First-principles data

Compound & Symmetry & Case & Method & Remark & Result & experiment \\
\hline
rhombohedral TiZr$_{3}$C$_{3}$ & R3m, No. 160 & at the lattice parameters of TiNb$_{3}$C$_{3}$ & rMS-RPBEl & - & density of states within about 0.2 eV of the Fermi level 0.278 states/eV per atom & - \\
PaRu2In & Fm-3m & +1.6% biaxial strain in the (001) plane & DFT-PBEsol & without LO-TO splitting & highest zone-center phonon frequency 168 cm⁻¹ & - \\
monoclinic CsFeI$_{2}$Br & C2/m, No. 12 & parallel spin alignment & DFT-PBEsol & - & volume 40 Å³ per atom & - \\
HfIr2NiGe2 & P-4m2 & - & DFT-PBEsol & - & density of states within about 0.2 eV of the Fermi level 0.708 states/eV per atom & - \\
orthorhombic copper germanium selenide (Cu$_{2}$GeSe$_{3}$) & Fdd2, No. 43 & at 4 GPa & DFT-r2SCAN & - & density of states within about 0.4 eV of the Fermi level 0.102 states/eV per atom & - \\
monoclinic Pt$_{3}$Au$_{8}$ & C2/m, No. 12 & - & DFT (LDA) & doubtful: it includes the strain energy of another functional's geometry & formation energy 0.1 eV per atom & - \\
P & R-3m & - & PBE0 & - & theoretical smallest direct gap 4.700 eV & P (black phosphorus (orthorhombic), Cmce): band gap = 0.33 eV (4.4 K, scanning tunneling spectroscopy) \\
Hg4Zn2S3Te3 & P3m1 & - & DFT-PBEsol & - & elastic constant C44 13.97 GPa; Poisson's ratio (Hill average) 0.353; longitudinal speed of sound in a polycrystal 3.259 km/s; transverse speed of sound in a polycrystal 1.554 km/s; elastic Debye temperature 172.0 K & - \\
orthorhombic ordered Ti$_{0.75}$Hf$_{0.25}$C & Cmmm, No. 65 & - & optB88-vdW & - & density of states within about 0.2 eV of the Fermi level 0.149 states/eV per atom & - \\
Ag3In2 & P-3m1 & - & PET-OMat-S (machine-learned potential) & - & shear modulus (Hill average) 14.66 GPa; Young's modulus (Hill average) 40.93 GPa; energy relative to the Fddd structure -26.76 meV/atom; Poisson's ratio (Hill average) 0.396; longitudinal speed of sound in a polycrystal 3.185 km/s; transverse speed of sound in a polycrystal 1.320 km/s & - \\
orthorhombic NiPtAgCuAl$_{4}$ & Pmm2, No. 25 & - & DFT-r2SCAN & - & volume 14 Å³ per atom & - \\
monoclinic ordered HgSnSe$_{0.5}$Te$_{1.5}$ & C2/m, No. 12 & - & DFT-PBEsol & - & volume 28 Å³ per atom & - \\
Si4Ge3Sn & Amm2 & - & DFT-HSE06 & - & volume 23 Å³ per atom & - \\
monoclinic Sn$_{4}$Si$_{9}$C & Cm, No. 8 & +0.8% uniaxial strain parallel to [001] & HISS+SOC & - & volume 21 Å³ per atom & - \\
ScInAl2N4 & Cmmm & - & AM05 & doubtful: it includes the strain energy of another functional's geometry & formation energy -1.0 eV per atom & - \\
MgSc2O4 & Cmce & - & mBJ & - & mean electron effective mass 1.65 electron masses & - \\